Simulation summary

compound & space group & functional & atomic volume [Å3/atom] & expt. \\
\hline
zircon-type thorium orthosilicate & - & DFT (r2SCAN) & 13.5 & volume 13.45 Å³/atom (diffraction) \\
CsCuCdS$_{2}$ & Cmme, no. 67 & r²SCAN+rVV10 & 26.3 & - \\